DFT results

| compound | space group | case | measured | method | result |
|---|---|---|---|---|---|
| tetragonal HfZr2Pd | P4/mmm, no. 123 | - | - | DFT-r2SCAN | lattice constant a 3.283 Å; lattice constant c 7.584 Å; density 9.492 g/cm³; mean distance to the nearest neighbour 2.949 Å |
| rhombohedral PdNi2Sn4 | R-3m, no. 166 | at a pressure of 8 GPa | - | DFT-r2SCAN | lattice constant a 4.067 Å; lattice constant c 26.28 Å; density 9.247 g/cm³; mean distance to the nearest neighbour 2.565 Å; shortest distance from Pd to its first shell of neighbours 2.597 Å; longest distance from Pd to its first shell of neighbours 2.715 Å |
| zinc-blende CdS | - | - | a = 5.83 Å (cF8), density 4.82 g/cm³ (cubic) | DFT-HSE06 | lattice constant a 5.886 Å; density 4.706 g/cm³; mean distance to the nearest neighbour 2.549 Å; mean distance from Cd to its 4 nearest neighbours 2.549 Å |
| tetragonal AgGa2AsS2 | I-4m2, no. 119 | at a pressure of 1 GPa | - | DFT-r2SCAN | lattice constant a 3.855 Å; lattice constant c 17.56 Å; density 4.917 g/cm³; mean distance to the nearest neighbour 2.375 Å; mean distance from the Ga site to its 4 nearest neighbours 2.365 Å |
| RaSrSTe | R3m | +3% uniaxial strain along [0001] | - | DFT-r2SCAN | lattice constant a 4.644 Å; lattice constant c 23.95 Å; density 5.269 g/cm³; mean distance to the nearest neighbour 3.250 Å; shortest distance from Sr to its first shell of neighbours 3.170 Å; longest distance from Sr to its first shell of neighbours 3.342 Å |
| triclinic Mg2V2O7 | P-1, no. 2 | (010) in-plane biaxial strain of -1% | Mg2V2O7 (P-1): a = 4.928, b = 5.416, c = 10.67 Å (powder X-ray diffraction, on the paper's own axes); unstrained Mg2V2O7 (triclinic, P-1): density 3.26 g/cm³ (calculated from X-ray cell) | DFT-r2SCAN | lattice constant a 4.881 Å; lattice constant b 5.438 Å; lattice constant c 10.49 Å; density 3.327 g/cm³; mean distance to the nearest neighbour 1.755 Å; shortest distance from O to its first shell of neighbours 1.630 Å |
| rhombohedral TaNb2Au6 | R-3m, no. 166 | at a pressure of 8 GPa | - | DFT-r2SCAN | lattice constant a 7.964 Å; lattice constant c 8.142 Å; density 17.25 g/cm³; mean distance to the nearest neighbour 2.670 Å; shortest distance from Au to its first shell of neighbours 2.653 Å; longest distance from Au to its first shell of neighbours 2.986 Å |
| orthorhombic AlBP2 | Pmn2_1, no. 31 | - | - | DFT-r2SCAN | lattice constant a 3.470 Å; lattice constant b 6.316 Å; lattice constant c 5.734 Å; density 2.636 g/cm³; mean distance to the nearest neighbour 2.075 Å; shortest distance from B to its first shell of neighbours 1.974 Å |
| rock-salt InAs | Fm-3m | - | InAs (zincblende, F-43m): density 5.667 g/cm³ | DFT-PBEsol | lattice constant a 5.647 Å; density 6.999 g/cm³; mean distance to the nearest neighbour 2.823 Å; mean distance from As to its 6 nearest neighbours 2.823 Å |
| rhombohedral Al2B3N5 | R3m, no. 160 | (0001) in-plane biaxial strain of -0.75% | - | DFT-r2SCAN | lattice constant a 2.767 Å; lattice constant c 34.28 Å; density 3.429 g/cm³; mean distance to the nearest neighbour 1.617 Å; shortest distance from B to its first shell of neighbours 1.520 Å; longest distance from B to its first shell of neighbours 1.685 Å |
| trigonal La3LuO6 | P3m1, no. 156 | - | - | DFT-r2SCAN | lattice constant a 3.854 Å; lattice constant c 12.05 Å; density 7.366 g/cm³; mean distance to the nearest neighbour 2.352 Å; shortest distance from Lu to its first shell of neighbours 2.150 Å; longest distance from Lu to its first shell of neighbours 2.263 Å |
| monoclinic CaGe2As2 | C2/m, no. 12 | - | - | rVV10 | lattice constant a 6.963 Å; lattice constant b 4.025 Å; lattice constant c 8.847 Å; density 4.652 g/cm³; mean distance to the nearest neighbour 2.721 Å; mean distance from As to its 3 nearest neighbours 2.650 Å |
| orthorhombic ZrGeO4 | Cmmm, no. 65 | [100] axis strained uniaxially by -0.75% | - | DFT-r2SCAN | lattice constant a 6.479 Å; lattice constant b 6.679 Å; lattice constant c 3.078 Å; density 5.681 g/cm³; mean distance to the nearest neighbour 1.933 Å; shortest distance from O to its first shell of neighbours 1.868 Å |
| trigonal YAgS2 | P3m1, no. 156 | - | - | DFT-r2SCAN | lattice constant a 4.031 Å; lattice constant c 6.627 Å; density 4.646 g/cm³; mean distance to the nearest neighbour 2.565 Å |
| rhombohedral ordered MgS0.5Se0.5 | R-3m, no. 166 | - | - | DFT-r2SCAN | lattice constant a 3.768 Å; lattice constant c 18.47 Å; density 3.502 g/cm³; mean distance to the nearest neighbour 2.648 Å; shortest distance from Mg to another atom 2.631 Å |
| orthorhombic ordered Ge0.25Sn0.625Si0.125 | Cmm2, no. 35 | (001) in-plane biaxial strain of +1.5% | - | DFT-r2SCAN | lattice constant a 4.452 Å; lattice constant b 11.28 Å; lattice constant c 10.24 Å; density 4.953 g/cm³; mean distance to the nearest neighbour 2.633 Å; shortest distance from Si to its first shell of neighbours 2.639 Å |